Q: What does HSE06 hybrid DFT give for MgZn3O4 (Cmmm) (-2.4% uniaxial strain along [100])?
A: The theoretical lowest direct band-gap energy E_dir is 3.200 eV.
When Mg0.25Zn0.75O (alloy, wurtzite, P63mc) is measured, the band gap is 3.8 eV (film, 300 K, optical absorption).